DFT (r2SCAN) gives ordered Sn0.125Si0.875C in R3m a calculated band gap of 1.01 eV. hybrid DFT (HSE06) gives Hg3ZnTe4 in R3m a calculated band gap of 0.27 eV. HSE12 gives In3Pd4Co in P2/m (-0.8% (001) biaxial strain) a calculated band gap of 0.00 eV. HSE12 gives TiHgK2Se4 in I-42m a calculated band gap of 2.82 eV. PBEsol+DMFT gives cubic Heusler GaMn3 (under an applied pressure of 4 GPa) a calculated band gap of 0.00 eV. Measurements on GaMn3 (tetragonal DO22, I4/mmm) at ambient pressure find a band gap of 0 eV (a metal, no gap). hybrid DFT (HSE06) predicts that Zr2S in P63/mmc (under an applied pressure of 10 GPa) has a calculated band gap of 0.00 eV. HSE06+D3 gives CO2 (carbon dioxide) in Pa-3 (+3% strain along [110], no Poisson relaxation) a calculated band gap of 8.52 eV. HSE06+D3(BJ) predicts that InScS3 in Cmc21 has a calculated band gap of 2.69 eV. hybrid DFT (HSE06) predicts that Al2CuNiCo in P3m1 (under an applied pressure of 12 GPa) has a calculated band gap of 0.00 eV. MVS gives Ta4HfC3N in Cm (under uniaxial strain of -0.5% in the [100] direction) a calculated band gap of 0.00 eV. MGGAC predicts that magnesiochromite (magnesium chromite) (remark: not the ground state) has a calculated band gap of 2.48 eV. When MgCr2O4 (Fd-3m) is measured, the band gap is 3.47 eV (nanostructure, UV-vis absorbance). hybrid DFT (HSE06) predicts that Na4TeO5 in I4 ((110) plane strained biaxially by +1%, remaining dimensions unchanged) has a calculated band gap of 3.54 eV. DFT (r2SCAN) gives Fe6Si in R-3m (under an applied pressure of 7.5 GPa) a calculated band gap of 0.00 eV. hybrid DFT (HSE06) predicts that Mn4WV in P-3m1 has a calculated band gap of 0.00 eV. hybrid DFT (HSE06) predicts that GaRhHf in Pnma has a calculated band gap of 0.00 eV. DFT (PBEsol) gives KDyTe2 in R-3m a calculated band gap of 0.00 eV.